Computed values

At the PBE+D3(BJ) level, fcc Cu (under 4 GPa) shows an average DOS within approximately ±0.2 eV of the Fermi level of 0.292 states/eV per atom and an average v_F of 11.01 10⁵ m/s.
According to DFT-PBEsol, PtNi3Ge4 (P4/mmm) (under 15 GPa) has an average DOS within approximately ±0.2 eV of the Fermi level of 0.449 states/eV per atom.
According to DFT-PBEsol, ordered W0.6Mo0.4 (Fmmm) (-3% (001) biaxial strain) has an average DOS within approximately ±0.2 eV of the Fermi level of 0.529 states/eV per atom and an average in-plane stress (σ_xx + σ_yy)/2 (tensile > 0) of -18.47 GPa.
At the DFT-PBE level, RhCo (P-6m2) shows an average DOS within approximately ±0.2 eV of the Fermi level of 1.042 states/eV per atom, an average v_F of 3.721 10⁵ m/s, a spin polarization near E_F of -28.90 % and a maximum site-projected spin moment of 2.022 μ_B.
At the AM05 level, TaNb2P3 (I4/mmm) (under 12 GPa) shows an average DOS within approximately ±0.2 eV of the Fermi level of 0.676 states/eV per atom.
According to DFT-PBE, VZrCN (P3m1) has an average DOS within approximately ±0.2 eV of the Fermi level of 0.695 states/eV per atom, an average v_F of 2.549 10⁵ m/s, a spin polarization near E_F of -10.10 % and a maximum site-projected spin moment of 0.328 μ_B.
According to DFT-PBEsol, PtCuAl (P3m1) has an average DOS within approximately ±0.2 eV of the Fermi level of 0.446 states/eV per atom, an average v_F of 6.971 10⁵ m/s, an intraband plasma frequency ω_p (isotropic average) of 6.992 eV, an in-plane Drude plasma frequency of 6.614 eV, an intraband plasma energy for polarisation parallel to the c axis of 7.693 eV and a direction-averaged ρλ of 8.139 10⁻¹⁶ Ω m².
At the MS2 level, SrPdGa3 (Cmcm) ([100] axis strained uniaxially by +3%) shows an average DOS within approximately ±0.2 eV of the Fermi level of 0.298 states/eV per atom.
At the optB88-vdW level, HfN (Fm-3m) (on the lattice of InN) shows an average DOS within approximately ±0.2 eV of the Fermi level of 0.358 states/eV per atom, an average v_F of 9.604 10⁵ m/s, an arithmetic mean of the Voigt and Reuss shear moduli of 109.7 GPa, a Young's modulus (Voigt–Reuss–Hill average) of 269.8 GPa, a C11 of 345.3 GPa and a C12 of 76.33 GPa. Measurements on unstrained HfN (Fm-3m) find a C12 of 119 GPa (295 K, neutron scattering). Measurements on unstrained HfN (cubic, Fm-3m) find a shear modulus of 202 GPa. Measurements on unstrained HfN (rock salt, Fm-3m) find a Young's modulus of 411 GPa and a C11 of 679 GPa.
According to DFT-r2SCAN, LaPd2Ge2 (I4/mmm) ([100] axis strained uniaxially by +2%) has an average DOS within approximately ±0.2 eV of the Fermi level of 0.500 states/eV per atom, a strain energy of 2.635 meV/atom and a uniaxial stress σ (positive in tension) of 2.343 GPa.
At the DFT (LDA) level, SrCaRu2O6 (I-42m) (+2% uniaxial strain along [100]) shows an average DOS within approximately ±0.2 eV of the Fermi level of 0.802 states/eV per atom, a strain energy of 1.598 meV/atom and a uniaxial stress σ (positive in tension) of 2.695 GPa.
At the DFT-PBE level, RuNiSi2 (P4/mmm) (under 3 GPa) shows an average DOS within approximately ±0.2 eV of the Fermi level of 0.356 states/eV per atom and an average v_F of 4.669 10⁵ m/s.
At the DFT-PBEsol level, MoWCrN3 (P3m1) shows an average DOS within approximately ±0.2 eV of the Fermi level of 0.662 states/eV per atom.
According to DFT (LDA), CuSn3 (C2/m) (under 2 GPa) has an average DOS within approximately ±0.2 eV of the Fermi level of 0.433 states/eV per atom.
At the DFT-PBEsol level, Zr2CO (R-3m) shows an average DOS within approximately ±0.2 eV of the Fermi level of 0.299 states/eV per atom and an average v_F of 6.443 10⁵ m/s.
According to DFT (LDA), MnFe2Ni3 (P4/mmm) has an average DOS within approximately ±0.2 eV of the Fermi level of 1.174 states/eV per atom, a spin polarization near E_F of -17.09 % and a maximum site-projected spin moment of 2.130 μ_B.
At the DFT (LDA) level, Zr4Mo2ON (P-3m1) shows an average DOS within approximately ±0.2 eV of the Fermi level of 0.889 states/eV per atom.
According to DFT-PBE, PdPtCo2O4 (C2/m) ([001] axis strained uniaxially by +1%) has an average DOS within approximately ±0.2 eV of the Fermi level of 0.212 states/eV per atom and a uniaxial stress σ (positive in tension) of 2.534 GPa.
At the DFT-PBEsol level, TiMoN2 (P-6m2) shows an average DOS within approximately ±0.2 eV of the Fermi level of 0.441 states/eV per atom and an average v_F of 4.429 10⁵ m/s.
At the AM05 level, face-centered cubic Ta shows an average DOS within approximately ±0.2 eV of the Fermi level of 1.198 states/eV per atom and an average v_F of 5.716 10⁵ m/s.
At the LAK level, WCu (P4/mmm) shows an average DOS within approximately ±0.2 eV of the Fermi level of 0.806 states/eV per atom and an average v_F of 4.694 10⁵ m/s.
According to DFT-PBEsol, CaCuSe2 (P4/mmm) (remark: doubtful) has an average DOS within approximately ±0.2 eV of the Fermi level of 0.303 states/eV per atom and an average v_F of 6.896 10⁵ m/s.
According to WC, Ta2NbMoP4 (P3m1) (+3% (0001) biaxial strain) has an average DOS within approximately ±0.2 eV of the Fermi level of 0.289 states/eV per atom, a strain energy of 24.34 meV/atom and an average in-plane stress (σ_xx + σ_yy)/2 (tensile > 0) of 8.273 GPa.
According to DFT-r2SCAN, GaSbAs2 (P-4m2) has an average DOS within approximately ±0.2 eV of the Fermi level of 0.437 states/eV per atom and an average v_F of 5.618 10⁵ m/s.